Computed values

We ran B3LYP on spinel CdCr2Se4 (Fd-3m, No. 227) and found that its K0 is 65 GPa. As measured, CdCr2Se4 (Fd-3m) has a bulk modulus of 81 GPa (powder, 300 K, synchrotron XRD in helium).

We ran LAK on honeycomb Li2IrO3 (remark: in its own antiferromagnetic order) and found that its magnetic moment per atom is 0.0 μ_B/atom.

We ran PBE+U on BiVO2(SeO3)2 (P21/c, No. 14) (remark: it relaxed far from the starting structure) and found that its mean atomic volume is 15 A^3/atom. Experiment gives it a volume of 13.71 Å³/atom (293 K, diffraction).

We ran MS2 on beta-ThSi2 and found that its heat of formation is -0.5 eV atom⁻¹. In the lab, it shows a formation enthalpy of -174.1 kJ/mol (hexagonal, 298 K).

We ran QSGW on monoclinic WO3 (P21/c) (on the r2SCAN structure) and found that its calculated bandgap is 4.1 eV. Experiment gives it a band gap of 2.7 eV.

We ran PBE0 on Y3Sc2Al3O12 (Ia-3d) and found that its mean atomic volume is 12 A^3/atom. In experiments on Y3Sc2Al3O12 (Ia-3d), the volume is 11.55 Å³/atom (diffraction).

When CdSnP2 chalcopyrite is calculated with MS2, the a-axis lattice constant is 5.939 Å and the c-axis lattice parameter is 11.650 Å. Measurements on it find a = 5.9, c = 11.52 Å.

We ran revTPSS on OsO2 (P42/mnm, No. 136) and found that its heat of formation is -0.8 eV atom⁻¹. As measured, it has a formation enthalpy of -294.55 kJ/mol (298 K).

When monoclinic Ga2S3 is calculated with r2SCANh (remark: the highest polar mode's), the transverse optical phonon frequency at the Γ point is 413 cm⁻¹. Measurements on Ga2S3 (γ, F-43m) find a zone-centre TO phonon of 9.45 THz, or 315 cm⁻¹ (298 K, infrared reflectivity).

When frankdicksonite (BaF2) (using the r²SCAN-relaxed structure) is calculated with G₀W₀@r2SCAN, the calculated bandgap is 10.4 eV. Experimentally, it has a band gap of 10.5 eV.

We ran PET-MAD (a learned potential that was trained on r2SCAN), at its own relaxed structure and not DFT's on A15 Mo3Ga and found that its heat of formation is -0.2 eV atom⁻¹. In experiments on it, the formation enthalpy is -66.4 kJ/mol (powder, high-temperature direct synthesis calorimetry).

When Fe2SiO4 (Pnma) is calculated with BEEF-vdW, the a-axis lattice constant is 10.623 Å, the lattice constant b is 6.059 Å and the c-axis lattice parameter is 4.911 Å. As measured, it has a = 10.488, b = 6.098, c = 4.822 Å (neutron powder diffraction, on the paper's own axes).

When 211 MAX phase Cr2AlC is calculated with PBE0, the heat of formation is 0.1 eV atom⁻¹.

We ran HSE06 on Ag2VI3O11 (Pbca, No. 61) and found that its mean atomic volume is 15 A^3/atom.

When Ni2HfGa (Fm-3m) is calculated with PET-OMATPES (a learned potential that was trained on r2SCAN), at its own relaxed structure and not DFT's, the mean atomic volume is 14 A^3/atom. Experiment gives it a volume of 13.81 Å³/atom (diffraction).

When löllingite-type RuAs2 (using the r²SCAN-relaxed structure) is calculated with DD-RSH-CAM with spin-orbit coupling, the calculated smallest direct band-gap energy Eg,dir is 1.35 eV.

We ran r2SCANh on Heusler Ru2MnGa and found that its heat of formation is -0.3 eV atom⁻¹.

When orthorhombic PbCl2 (r2SCAN+rVV10 optimized structure) is calculated with QSGW with the vertex, the calculated bandgap is 6.0 eV. Experimentally, PbCl2 (Pnma) has a band gap of 4.86 eV (orthorhombic, 5 K, from n=1 and n=2 excitons, assumed hydrogenic, exciton series).

When zircon-type TbPO4 is calculated with LDA (remark: the highest of several in any direction), the wavenumber of the LO mode at the zone centre is 1185 cm⁻¹.

When Tm2CdS4 thiospinel is calculated with r2SCAN+rVV10, the mean atomic volume is 24 A^3/atom.

We ran optB88-vdW on α-alane (AlH3) and found that its a-axis lattice constant is 4.461 Å and its c-axis lattice parameter is 11.818 Å. In the lab, AlH3 (R-3c) shows a = 4.449, c = 11.804 Å (powder).

We ran HSEsol on CrF3 (R-3c) (remark: in its own antiferromagnetic order) and found that its magnetic moment per atom is 0.0 μ_B/atom.

When K3Cu3Th2S7 (Cmcm, No. 63) (using the r²SCAN-relaxed structure) is calculated with HSE06 with spin-orbit coupling, the calculated smallest direct band-gap energy Eg,dir is 2.32 eV. Experiment gives it an optical gap of 2.49 eV (at an unstated temperature, by optical spectroscopy).

When rock salt KF (using the r²SCAN-relaxed structure) is calculated with B3LYP, the calculated bandgap is 8.5 eV. As measured, it has a band gap of 11.0 eV (rock-salt, approximate).